Simulation summary

According to PET-MAD-S 1.6 (machine-learned potential), forsterite (Mg$_{2}$SiO$_{4}$) in Pnma (under uniaxial strain of -0.75% in the [100] direction) has a mean atomic volume of 10.3 Å³/atom. In the lab, unstrained Mg2SiO4 (Pnma) shows a volume of 10.37 Å³/atom (295 K, diffraction).

At the GFN1-xTB (tight binding) level, GeC7 in P-6m2 shows a mean atomic volume of 11.4 Å³/atom.

At the r²SCAN+rVV10 level, ZrC in P6$_{3}$/mmc shows a N(E$_{F}$) of 0.149 states/eV per atom, a modulus of rigidity (Hill average) of 137.9 GPa, a Hill-averaged Young's modulus of 344.8 GPa and an energy relative to the rock-salt phase of 198.8 meV atom⁻¹. As measured, ZrC (Fm-3m) has a shear modulus of 166 GPa (polycrystal, 298 K) and a Young's modulus of 390 GPa (293 K).

According to DFT-PBE, GeS in R3m has a mean atomic volume of 21.0 Å³/atom. Experimentally, GeS (Pnma) has a volume of 20.48 Å³/atom (diffraction).

According to DFT (LDA), orthorhombic Mo$_{2}$C (at 5 GPa) (remark: without LO-TO splitting) has a maximum zone-center phonon frequency (no LO-TO splitting) of 738 cm⁻¹.

At the DFT-r2SCAN level, Nb4TaVC2N4 in Cm shows a mean atomic volume of 10.7 Å³/atom.

At the HSE06@PBE level, MgSnO$_{2}$ in I4mm shows a calculated smallest direct gap of 2.976 eV.

According to PET-OMat-S (machine-learned potential), Y$_{4}$Sc$_{2}$InBN$_{8}$ in Pm has a lowest zone-center optical phonon frequency (negative if imaginary) of 60.71 cm⁻¹.